Simulation summary

Calculations on tetragonal Al2BInN4 [P-42m] (ε_biax = +3% in the (001) plane) with optB88-vdW yield a volume per atom of 11 Å³ per atom.
With r2SCAN+SOC, we obtain for tetragonal Ga2LaSc [P4/mmm] a volume per atom of 22 Å³ per atom.
With AM05, we obtain for tetragonal OSc2Y2 [P4/mmm] a volume per atom of 21 Å³ per atom.
Calculations on MoSbAs [Cmc21] with r2SCAN+rVV10 yield a volume per atom of 19 Å³ per atom.
With DFT-PBEsol, we obtain for cubic CuNiTe [F-43m] a volume per atom of 16 Å³ per atom.
With PET-MAD-S 1.6 (machine-learned potential), we obtain for tetragonal ordered In0.8Ga0.2P [I-4] a volume per atom of 25 Å³ per atom.
With DFT-HSE06, we obtain for orthorhombic Cr2NTa [Cmmm] a volume per atom of 11 Å³ per atom.
In experiments on unstrained O4SiZn2 (R-3), the volume is 12.52 Å³/atom (diffraction). Calculations on tetragonal O4SiZn2 [I-42m] (uniaxial strain ∥ [001]: -0.5%) with DFT (LDA) yield a volume per atom of 12 Å³ per atom.
With MS-PBEl, we obtain for rhombohedral GaRuSr2 [R3m] (ε_biax = +0.75% in the (0001) plane) a volume per atom of 34 Å³ per atom.
Calculations on trigonal Br6KPbTl [P312] with r2SCAN+rVV10 yield a volume per atom of 37 Å³ per atom.
Calculations on rhombohedral ordered Sn0.1Ge0.9 [R3m] with DFT-PBEsol yield a volume per atom of 24 Å³ per atom.
With SevenNet-l3i5 (machine-learned potential), we obtain for Hf2TiSiC4 [P3m1] a volume per atom of 14 Å³ per atom.
With r2SCAN-L, we obtain for cubic CrMoV2 [Fm-3m] (uniaxial strain ∥ [110]: -0.75%) a volume per atom of 13 Å³ per atom.
Calculations on TaP [I41md] with OFR2 yield a volume per atom of 16 Å³ per atom.
In the lab, NaAlSi (P4/nmm) shows a volume of 21.03 Å³/atom (diffraction). Calculations on NaAlSi [P63/mmc] with revPBE0 yield a volume per atom of 24 Å³ per atom.
With rSCAN, we obtain for zinc-blende Si0.5Ge0.5 (uniaxial strain ∥ [110]: -0.5%) a volume per atom of 21 Å³ per atom.
With MACE-MPA-0 (machine-learned potential), we obtain for CdZn4STe4 [I-4] a volume per atom of 29 Å³ per atom.
With MS-B86bl, we obtain for orthorhombic ordered Ba0.5Sr0.5Mg2InGa [Amm2] a volume per atom of 28 Å³ per atom.
In the lab, unstrained WN (P-6m2) shows a volume of 10.23 Å³/atom (diffraction). Calculations on WN [Pm-3m] (+2% biaxial strain in the (001) plane) with OFR2 yield a volume per atom of 12 Å³ per atom.
Calculations on ScIrCu [Cmcm] with DFT-HSE06 yield a volume per atom of 16 Å³ per atom.
In the lab, Ca3GeO (Pm-3m) shows a volume of 21.14 Å³/atom (diffraction). Calculations on cubic inverse perovskite Ca3GeO with DFT-HSE06 yield a volume per atom of 21 Å³ per atom.
Calculations on Mo6B3C [Amm2] (-0.5% biaxial strain in the (001) plane) with r2SCAN+D3(BJ)-ATM+SOC yield a volume per atom of 11 Å³ per atom.
With DFT-PBEsol, we obtain for NbRuSi [I4mm] a volume per atom of 14 Å³ per atom.
Calculations on Ga5As4Sb [R3m] with GFN1-xTB (tight binding) yield a volume per atom of 25 Å³ per atom.